Simulation summary

BiSbAs2 (R3m) (-0.5% uniaxial strain along [1-100]) was studied in r²SCAN+D3(BJ) (remark: without LO-TO splitting), where its highest zone-center phonon equals 220 cm⁻¹. Mo2CuAl (P4/mmm) (on the lattice of Ti2CuAl) was studied in HSE06 hybrid DFT (remark: without LO-TO splitting), where its highest zone-center phonon equals 348 cm⁻¹. Within DFT (PBEsol), Zr6WPt (I4/mmm) (-2.4% uniaxial strain along [110]) (remark: without LO-TO splitting) is found to have a highest zone-center phonon of 200 cm⁻¹. TiIn (P4/mmm) was studied in DFT-LDA (remark: without LO-TO splitting), where its highest zone-center phonon equals 252 cm⁻¹. Within r²SCAN+rVV10, AlSnTe3 (P-31m) (+2% biaxial strain in the (0001) plane) (remark: without LO-TO splitting) is found to have a highest zone-center phonon of 262 cm⁻¹. Pb2SnBr6 (R-3m) (at 3 GPa) was studied in DFT-LDA (remark: without LO-TO splitting), where its highest zone-center phonon equals 180 cm⁻¹. LuIrF6 (R-3) was studied in BLYP (remark: without LO-TO splitting), where its highest zone-center phonon equals 590 cm⁻¹. Within PET-MAD-S 1.6 (machine-learned potential), ZnHg3Se4 (Amm2) (remark: without LO-TO splitting) is found to have a highest zone-center phonon of 188 cm⁻¹. Within DFT (PBEsol), Mg6TiO8 (Fm-3m) (-0.75% uniaxial strain along [001]) (remark: without LO-TO splitting) is found to have a highest zone-center phonon of 651 cm⁻¹. MoCuAl4 (P4/mmm) was studied in MACE-MPA-0 (machine-learned potential) (remark: doubtful: it relaxed to a cell whose proportions differ from the given one's by over 8%; without LO-TO splitting), where its highest zone-center phonon equals 283 cm⁻¹. Within DFT (PBEsol), BeZn2Se3 (Imm2) (remark: without LO-TO splitting) is found to have a highest zone-center phonon of 492 cm⁻¹. In the lab, BeZn2Se3 (alloy, F-43m) shows a highest zone-centre phonon of 466 cm⁻¹ (Raman backscattering). SbS2 (C2/m) (+1% biaxial strain in the (001) plane) was studied in HSE06+D3(BJ) (remark: without LO-TO splitting), where its highest zone-center phonon equals 514 cm⁻¹. Ga3AlN2As2 (P3m1) was studied in HSE06 hybrid DFT (remark: without LO-TO splitting), where its highest zone-center phonon equals 616 cm⁻¹. HfTiNbSn (P4mm) was studied in DFT (PBEsol) (remark: without LO-TO splitting), where its highest zone-center phonon equals 248 cm⁻¹. tetrataenite (NiFe) (+3% uniaxial strain along [100], other dimensions held) was studied in r2SCAN meta-GGA (remark: without LO-TO splitting), where its highest zone-center phonon equals 290 cm⁻¹. Within r²SCAN+rVV10, PbBr3 (C2/m) (+3.38% shear strain between [100] and [010]) (remark: without LO-TO splitting) is found to have a highest zone-center phonon of 232 cm⁻¹. ordered ZnS0.6Te0.4 (C2) was studied in PET-OMat-S (machine-learned potential) (remark: without LO-TO splitting), where its highest zone-center phonon equals 290 cm⁻¹. Within PBEsol+D3(BJ), BCl3 (P63/m) (at 1 GPa) (remark: without LO-TO splitting) is found to have a highest zone-center phonon of 930 cm⁻¹. Sr4AsBiO (I4mm) was studied in PET-MAD-S 1.6 (machine-learned potential) (remark: without LO-TO splitting), where its highest zone-center phonon equals 317 cm⁻¹. Within DFT (PBEsol), Cd2ZnSeTe2 (I-4m2) (+3.6% shear strain between [001] and [100]) (remark: without LO-TO splitting) is found to have a highest zone-center phonon of 186 cm⁻¹. Ba2SrPbSe4 (P2/m) was studied in r2SCAN meta-GGA (remark: without LO-TO splitting), where its highest zone-center phonon equals 143 cm⁻¹. MgIn2ZrN4 (I-42m) was studied in HSE12 (remark: without LO-TO splitting), where its highest zone-center phonon equals 714 cm⁻¹. Hf4AsSnN2 (P-6m2) was studied in PET-OMat-S (machine-learned potential) (remark: without LO-TO splitting), where its highest zone-center phonon equals 479 cm⁻¹. MgAg2SnSe4 (I-42m) was studied in DFT (PBEsol) (remark: without LO-TO splitting), where its highest zone-center phonon equals 274 cm⁻¹. Na2AgSn (F-43m) was studied in PET-OMAD-S (machine-learned potential) (remark: without LO-TO splitting), where its highest zone-center phonon equals 197 cm⁻¹. Within r2SCAN meta-GGA, HfTiSn2C4 (P3m1) (-3% biaxial strain in the (11-20) plane, other dimensions held) (remark: without LO-TO splitting) is found to have a highest zone-center phonon of 787 cm⁻¹. Within DFT (PBEsol), VPd (Pmma) (remark: without LO-TO splitting) is found to have a highest zone-center phonon of 245 cm⁻¹. tetragonal Cu2S was studied in DFT (PBEsol) (remark: without LO-TO splitting), where its highest zone-center phonon equals 341 cm⁻¹. Ir2Ni (P-3m1) (-2% uniaxial strain along [11-20]) was studied in r2SCAN meta-GGA (remark: without LO-TO splitting), where its highest zone-center phonon equals 264 cm⁻¹. Sr2TiRuO6 (I4/m) was studied in SevenNet-l3i5 (machine-learned potential) (remark: without LO-TO splitting), where its highest zone-center phonon equals 742 cm⁻¹. Within HSE06 hybrid DFT, AlLaNi2As2 (P-3m1) (remark: without LO-TO splitting) is found to have a highest zone-center phonon of 270 cm⁻¹. InGa3PSb2As (Pmm2) was studied in DFT (PBEsol) (remark: without LO-TO splitting), where its highest zone-center phonon equals 309 cm⁻¹.